Calculated properties

compound & space group & case & method & remark & result & experiment \\
\hline
In2AlP3 & P3m1 & neutral In vacancy (site 2 of 2), 24-atom cell & SCAN & - & theoretical widest gap near the Fermi level 1.499 eV; theoretical gap between filled and empty levels 0.000 eV & - \\
Co & Fm-3m, #225 & (110) facet, 7.5 Å thick & LDA & doubtful: it includes the strain energy of another functional's geometry & surface energy 3.02 J/m² & Co (Fm-3m): mean surface energy = 2.282 J/m² (high temperature, near melting point) \\
YMnAl & P4/nmm & (100) surface, 10.5 Å film & PBEsol & - & theoretical band gap 0.00 eV & - \\
La5LuO9 & Cm, #8 & nitrogen substitutional on oxygen (site 2 of 9), 5.56% N-doped & PBEsol & - & theoretical widest gap near the Fermi level 2.810 eV; theoretical gap between filled and empty levels 0.329 eV & - \\
In2Al2Se3Te3 & Pm & sheet, 1 layer & PBE+D4 & - & density of states within about 0.2 eV of the Fermi level 0.088 states/eV per atom & - \\
NaCd2Ga & F-43m, #216 & - & PBE+D3+SOC & doubtful & density of states within about 0.4 eV of the Fermi level 0.333 states/eV per atom & - \\
GeSi2 & P1, #1 & cobalt substitutional on silicon (site 2 of 8), sublattice concentration 1/16 & PBE & - & theoretical gap between filled and empty levels 0.000 eV & - \\
CuSe2 & Pa-3, #205 & (001) facet, 9.1 Å thick & r2SCAN & - & work function 5.20 eV & - \\
AlVC2 & P6_3mc, #186 & (10-10) facet, 14.3 Å thick & PBEsol & - & ionization potential 5.18 eV & - \\
Sn2Si5Ge7 & Cm, #8 & indium substitutional on silicon (site 3 of 3), sublattice concentration 1/10 & optB86b-vdW & doubtful: it includes the strain energy of another functional's geometry & substitution energy 0.33 eV & - \\
V2S3Se & P3m1, #156 & - & AM05 & - & density of states within about 0.4 eV of the Fermi level 0.627 states/eV per atom; spin polarisation near the Fermi level -8.65 %; largest spin moment on one atom 0.532 μB & - \\
HfMoN2O2 & C2/m, #12 & (110) facet, 3.7 Å thick & HSE06@PBE & - & electron affinity 3.71 eV & - \\
Zr2BC & R-3m, #166 & niobium substitutional on zirconium, sublattice concentration 1/14 & PET-OMat-S (machine-learned potential) & - & substitution energy 0.07 eV & - \\
Al2SbAs & P-4m2, #115 & - & PBEsol & - & lattice constant a 4.188 Å; lattice constant c 5.931 Å & - \\
TaNbMoSi6 & P2, #3 & neutral niobium monovacancy, 36-atom supercell & PBE & - & mean outward shift of the defect site's first shell of neighbours -0.089 Å; largest shift of a host atom 0.166 Å & - \\
W2Mo2S7Te & P3m1 & N substituting for S (site 1 of 7), 1 in 21 & r²SCAN+D3(BJ) & - & substitution energy 2.05 eV & - \\
Hf2CoAuSn2 & R3m, #160 & neutral hafnium monovacancy (4-fold site), 24-atom supercell & PBEsol & doubtful: the moment doesn't fit the electron count, so bands are partly filled on this k-mesh & net spin moment of the cell 0.670 μB; largest spin moment on one atom 0.541 μB & - \\
Fe & Fm-3m, #225 & - & PBE & doubtful & bulk modulus 285 GPa & Fe (Im-3m): bulk modulus = 168.3 GPa (300 K) \\
ZnBi2Se4 & R-3m & - & PET-OMAD-S+D3(BJ) (machine-learned potential) & - & lowest optical phonon at the zone centre (negative if imaginary) 36.58 cm⁻¹ & - \\
FeS & P4/nmm & neutral S vacancy, 32-atom cell & r²SCAN+rVV10 & doubtful & density of states within about 0.4 eV of the Fermi level 0.487 states/eV per atom; net spin moment of the cell 0.008 μB; largest spin moment on one atom 2.568 μB & - \\
Ca8Bi4SO & Cmmm, #65 & - & revTPSS & - & hole mass (harmonic mean over directions) 0.204 m_e & - \\
Al5P4As & I-4 & (100) surface, 8.7 Å film & PBEsol & - & surface energy 1.48 J/m² & - \\
K3GaO3 & C2/m & Sr substituting for K (6-fold site), 1 in 12 & r2SCAN & doubtful: it includes the strain energy of another functional's geometry & substitution energy 0.03 eV & - \\
hexagonal WSi2 & P6_222, #180 & neutral silicon monovacancy, in the tungsten-rich limit, using a cell of 27 atoms & PBEsol & - & formation energy 0.77 eV & - \\
Hf4Te3SO20 & Pm & - & HSE06@PBE & - & theoretical band gap 3.26 eV & - \\
MgSnPbBr6 & P312, #149 & - & PBEsol & - & longitudinal speed of sound in a polycrystal 3.101 km/s; transverse speed of sound in a polycrystal 1.496 km/s; elastic Debye temperature 159.2 K & - \\
B1 HfN & - & (001) facet, 11.2 Å thick & PBEsol & - & density of states within about 0.2 eV of the Fermi level 0.311 states/eV per atom & - \\
Cd3Zn2S5 & Cm, #8 & - & r²SCAN+D3(BJ) & - & theoretical band gap 1.76 eV & - \\
AlGaB4N6 & Pm, #6 & germanium substitutional on boron (site 1 of 4), sublattice concentration 1/8 & r2SCAN & - & lattice constant a 4.894 Å; lattice constant b 2.829 Å; lattice constant c 6.932 Å; mean distance from the doped site to its 4 nearest neighbours 1.866 Å; change in volume per atom 6.304 % & - \\
β-AuSe & - & - & PBE+D3(BJ) & doubtful & lattice constant a 7.745 Å; lattice constant c 6.497 Å & a = 8.363 Å (powder X-ray diffraction, on the paper's own axes) \\
ZrO2 & P4_2/nmc, #137 & (100) facet, 9.0 Å thick & PBE & - & ionization potential 5.07 eV & - \\
half-Heusler ScPdSb & - & (110) facet, 11.1 Å thick & PBEsol & - & work function 3.93 eV & - \\